Computed values

Compound & Space group & Case & experiment & Theory & Remark & Result \\
\hline
CdNi$_{2}$Sc & No. 225 & - & - & DFT-LDA & - & atomic volume 14.0 Å³ per atom \\
Mo$_{2}$PtSe$_{2}$Te$_{4}$ & No. 187 & under biaxial strain of +1% in the (0001) plane & - & r2SCAN+rVV10 & - & DOS near E$_{F}$ (about ±0.2 eV) 0.353 states/eV per atom; strain energy per atom 1.831 meV/atom; half-trace of the in-plane stress tensor (compression negative) 1.247 GPa \\
Hg$_{4}$Cd$_{2}$S$_{3}$Se$_{3}$ & No. 156 & under biaxial strain of +1.2% in the (0001) plane & - & HSE06 hybrid DFT & - & theoretical E$_{gap}$ 0.38 eV \\
cubic CaF$_{2}$ & - & - & smallest direct gap = 12.1 eV (far-UV reflectance) & HSE06 hybrid DFT & - & theoretical smallest valence-to-conduction band gap at the same k-point 9.616 eV; hole conductivity effective mass (directional harmonic mean) 1.949 mₑ \\
FeRu$_{2}$LaO$_{6}$ & No. 146 & - & - & LDA+U & doubtful & total magnetic moment per atom 0.32 μB per atom \\
PuGa2 & P6/mmm & - & - & r2SCAN meta-GGA & - & total magnetic moment per atom 1.89 μB per atom \\
rock salt YP & - & - & volume = 22.69 Å³/atom (diffraction) & DFT (PBEsol) & - & atomic volume 22.0 Å³ per atom \\
MnZnO$_{2}$F$_{2}$ & No. 65 & - & - & r2SCAN+rVV10 & - & DOS near E$_{F}$ (about ±0.2 eV) 0.418 states/eV per atom; spin polarisation near the Fermi level 92.42 %; largest local spin magnetic moment μ$_{spin}$ 2.884 Bohr magnetons \\